* trigonal GeScSb3S7 in P3m1, -2% strain applied along the [0001] axis: HSE theoretical band gap E_g 0.9 eV
* cubic ordered Al0.25Ga0.75Sb in P-43m, +2.4% strain along [111], no Poisson relaxation: PBE+D3(BJ) theoretical band gap E_g 0.0 eV
* tetragonal ordered PdGe0.5Si0.5 in P4mm, +2.25% shear, axes [110] and [001]: GGA-PBEsol theoretical band gap E_g 0.0 eV
* trigonal Al3P2As in P-3m1: GGA-PBEsol theoretical band gap E_g 0.0 eV
* cubic BeF2 in Fm-3m: GW (G₀W₀@PBE) theoretical band gap E_g 9.3 eV
* monoclinic ordered Sn0.75Ge0.25O in Cm: rev-vdW-DF2 theoretical band gap E_g 0.6 eV
* cubic Ca2HgSb in Fm-3m: LAK theoretical band gap E_g 0.0 eV
* rhombohedral MgCuPI in R3m: r²SCAN+D3(BJ) theoretical band gap E_g 0.0 eV
* Ge2SiN4 in I-42d, +3% uniaxial strain along [100]: GGA-PBEsol theoretical band gap E_g 2.2 eV
* monoclinic Pd3IrPt2Ge3 in Pm, under biaxial strain of -1.5% in the (010) plane: GGA-PBE theoretical band gap E_g 0.0 eV
* B1 ZnO, under biaxial strain of -1% in the (111) plane: DFT-LDA theoretical band gap E_g 1.1 eV; vs measured: unstrained ZnO (P63mc): band gap = 3.44 eV (0 K)
* tetragonal KCdSb in P4/nmm, +0.75% strain applied along the [110] axis: GGA-PBEsol theoretical band gap E_g 0.0 eV
* rock-salt PbTe in Fm-3m, -1% strain applied along the [001] axis: revPBE theoretical band gap E_g 0.9 eV; vs measured: unstrained PbTe (rock salt, Fm-3m): band gap = 0.19 eV (4 K, earlier experiment)
* TiO2(B) in C2/m, +1.6% biaxial strain in the (001) plane: DFT-LDA theoretical band gap E_g 2.7 eV; vs measured: TiO2 (TiO2 (B), C2/m): band gap = 3.0 eV (n-type)
* monoclinic ordered Ta0.2Nb0.8C in C2/m: r²SCAN theoretical band gap E_g 0.0 eV
* trigonal ordered Mg0.5Zn0.5O in P3m1: GW (G₀W₀@PBE) theoretical band gap E_g 3.4 eV; vs measured: Mg0.5Zn0.5O (alloy, P63mc): band gap = 4.5 eV (film)
* hexagonal ReWS2Se2 in P-6m2, +2% strain applied along the [1-100] axis: r²SCAN+rVV10 theoretical band gap E_g 0.0 eV
* CdGa2Se4 in Fd-3m, on the lattice of CdAl2Se4: GGA-PBE theoretical band gap E_g 0.2 eV; vs measured: unstrained CdGa2Se4 (defect chalcopyrite, I-4): band gap = 2.43 eV (298 K)
* monoclinic WGeSi2O8 in Pm: GGA-PBE theoretical band gap E_g 0.0 eV
* La3TiO6 in P-62m: SCAN theoretical band gap E_g 0.0 eV
* Fe2Pt in P-3m1: GGA-PBEsol theoretical band gap E_g 0.0 eV
* monoclinic AuTlCl4 in C2/m: DFT-LDA theoretical band gap E_g 0.0 eV
* rhombohedral ZrSi4C3Ge2 in R3m, at a pressure of 9 GPa: r²SCAN+rVV10 theoretical band gap E_g 0.0 eV
* CdHgBe2Se4 in P3m1: GGA-PBEsol theoretical band gap E_g 0.5 eV